{"formula": "Y2PdPt", "sg": "P4/mmm", "xc": "r²SCAN", "volume [Å³/atom]": 21.2}
{"formula": "La4TcCl5", "sg": "C2/m", "xc": "r²SCAN+rVV10", "volume [Å³/atom]": 29.9}
{"formula": "ZrPt6Cu5", "sg": "Cmmm", "xc": "r²SCAN", "volume [Å³/atom]": 14.2}
{"formula": "Ba6P2ON", "sg": "C2/m", "xc": "r²SCAN+rVV10", "volume [Å³/atom]": 29.4}
{"formula": "CuPt3", "sg": "Cmmm", "xc": "r²SCAN", "volume [Å³/atom]": 14.5}
{"formula": "CrRbTe2", "sg": "R3m", "xc": "r²SCAN+rVV10", "volume [Å³/atom]": 30.5}
{"formula": "Mn8Ge2B3", "sg": "Pmmn", "xc": "r²SCAN", "volume [Å³/atom]": 11.5}
{"formula": "Sr3Na4P4", "sg": "Immm", "xc": "r²SCAN", "volume [Å³/atom]": 24.0}
{"formula": "ScPtBiO6", "sg": "P42nm", "xc": "r²SCAN", "volume [Å³/atom]": 12.2}
{"formula": "RbCs4F6", "sg": "R-3c", "xc": "r²SCAN", "volume [Å³/atom]": 25.2}
{"formula": "BaEuCu2S2F2", "sg": "P4mm", "xc": "r²SCAN", "volume [Å³/atom]": 17.6}
{"formula": "WTa3", "sg": "Cmmm", "xc": "r²SCAN", "volume [Å³/atom]": 17.4}
{"formula": "EuSrH2I2", "sg": "P4mm", "xc": "r²SCAN+rVV10", "volume [Å³/atom]": 25.3}
{"formula": "Eu(CH3ON)2(HCO2)3", "sg": "C2", "xc": "r²SCAN", "volume [Å³/atom]": 10.3, "experimental value": "volume = 10.27 Å³/atom (293 K, diffraction)"}
{"formula": "AlNi4Y2Si3", "sg": "P-4m2", "xc": "r²SCAN", "volume [Å³/atom]": 15.0}
{"formula": "AuCoTa", "sg": "I4mm", "xc": "r²SCAN", "volume [Å³/atom]": 15.2}